Calculated properties

MgCdTe₂ [P3m1, #156] / DFT (PBEsol) / average volume per atom 34 Å3/atom
Sr3Co2O5Cl2 [I4/mmm], +2% biaxial strain in the (001) plane / MACE-MPA-0 (machine-learned potential) / average volume per atom 16 Å3/atom; vs experimental value: unstrained Sr3Co2O5Cl2 (I4/mmm): volume 15.06 Å³/atom (diffraction)